| Formula | Symmetry | System | Method | Remark | Result | expt. |
|---|---|---|---|---|---|---|
| LaNi₂P₂ | I4/mmm, No. 139 | - | DFT (PBEsol) | - | density 7.08 g cm⁻³; DOS at the Fermi level 0.38 per eV per atom | - |
| In₃VO₆ | Ia3̄, No. 206 | - | r2SCAN+U | - | volume 12.4 Å^3/atom | - |
| ZnGeAsP | I2₁2₁2₁, No. 24 | - | r2SCAN+rVV10 | - | density 4.84 g cm⁻³; E_hull (compound itself excluded from the hull) 7 meV/atom; cohesive energy Ec 3.33 eV/atom | - |
| SrWN₃ | P2₁/c, No. 14 | - | G0W0 with the Bethe-Salpeter equation (from r2SCAN) | estimated for the indirect exciton, with the direct one at 2.23 eV | calculated optical gap E_opt from G_0W_0 plus the Bethe-Salpeter equation 2.08 eV | - |
| Ta4Fe4Si7 | I4/mmm | - | r2SCAN+DMFT at 600 K with a fixed double counting | - | magnetic-ion share of the DMFT DOS at the gap edge where that share is smaller (0 if gapless or if a wide band sets the gap) 0.00 % | - |
| Zr4IrGa | P4/mcc | - | DFT (PBEsol) | - | heat of formation -0.56 eV/atom | - |
| ordered MgSe₀.₈S₀.₂ | Immm, No. 71 | - | the RPA on formation and cohesion (on r2SCAN's orbitals) | - | cohesive energy E_coh from ACFDT-RPA 3.47 eV/atom; ΔEf^RPA -1.56 eV/atom | - |
| FeNi₅P | P4/mmm, No. 123 | - | DFT (r2SCAN) | - | volume 11.2 Å^3/atom | - |
| La₄Zn₂O(103) | I4/mmm, No. 139 | - | DFT (r2SCAN) | - | E_vac − EF 2.46 eV | - |
| Li₆PdZn₂ | R3̄m, No. 166 | - | DFT (r2SCAN) | - | magnetic moment per atom 0.00 μB per atom | - |
| Nb₃B₂ | P4/mbm, No. 127 | - | DFT (r2SCAN) | - | density 7.86 g cm⁻³; E_hull (compound itself excluded from the hull) -33 meV/atom; cohesive energy Ec 7.03 eV/atom; DOS at the Fermi level 0.27 per eV per atom | density 8 g/cm³ (X-ray) |
| Pt₂SnSb₃(110) | Pm, No. 6 | - | DFT (r2SCAN) | - | surface energy σ 0.83 J/m2 | - |
| Rb₂SiS₃ | C2/m, No. 12 | - | DFT (r2SCAN) | - | density 2.72 g cm⁻³; E_hull (compound itself excluded from the hull) -40 meV/atom; cohesive energy Ec 3.82 eV/atom | - |
| CaV₂O₅ | Pmmn, No. 59 | - | r2SCANh | - | magnetic moment per atom 0.00 μB per atom | - |
| zinc-blende GaP | F-43m | - | r2SCAN+rVV10 | - | magnetic moment per atom 0.00 μB per atom | - |
| BaMnF₆ | R3̄m, No. 166 | - | r2SCAN+U | - | heat of formation -3.29 eV/atom | - |
| SrCr₁₀O₁₅ | Cmce, No. 64 | - | r2SCAN+U | - | largest atomic magnetic moment 2.76 μB; magnetic polarization J 0.00 T; ferromagnetic stabilization energy relative to the lowest competing magnetic order -72 meV per magnetic atom | - |
| HfSbTe | Immm, No. 71 | - | r2SCAN+rVV10 | - | magnetic moment per atom 0.00 μB per atom | - |
| C49 TiSi2 | Cmcm | - | DFT (r2SCAN) | - | shear elastic modulus 115 GPa; Young's modulus (Y) 270 GPa | TiSi2 (C49, Cmcm): Young's modulus 142 GPa (film, wafer curvature); TiSi2 (Fddd): shear modulus 116.9 GPa (single crystal, Hill average of Nakamura's measured elastic constants) |
| ScNiSi3 | Cmmm | - | DFT (r2SCAN) | - | incompressibility 135 GPa | - |
| Zr3GeO8 | I-42m | - | r2SCAN for the defects, against the other code's G0W0 band edges | - | p-type Fermi-level pinning energy relative to the G₀W₀ valence band maximum 1.88 eV; n-type pinning energy below the G0W0 conduction band minimum 1.40 eV | - |
| pyrochlore Dy₂Mo₂O₇ | - | j: 0.1, double counting: following, bands: pbesol, kelvin: 600 | PBEsol+DMFT at 600 K with J = 0.1 eV | 4f levels left out | magnetic-ion share of the DMFT DOS at the gap edge where that share is smaller (0 if gapless or if a wide band sets the gap) 0.00 % | - |
| Pd₃Si | Pm3̄m, No. 221 | - | DFT (r2SCAN) | - | heat of formation -0.39 eV/atom | Pd3Si (Pnma): formation enthalpy -253 kJ/mol (298 K) |
| BaMnGeS4 | Fdd2 | - | r2SCAN+rVV10 | - | shear elastic modulus 17 GPa; Young's modulus (Y) 46 GPa | - |